Simulation summary

Compound & Space group & Theory & Computed band gap [eV] & experimental value \\
\hline
V$_{3}$AsCl$_{3}$ & R$\bar{3}$m & r2SCAN+rVV10 & 0.87 & - \\
La$_{4}$O$_{4}$Se$_{3}$ & Amm2 & an optimally tuned hybrid with spin-orbit coupling & 2.74 & band gap 1.9 eV (powder, diffuse reflectance) \\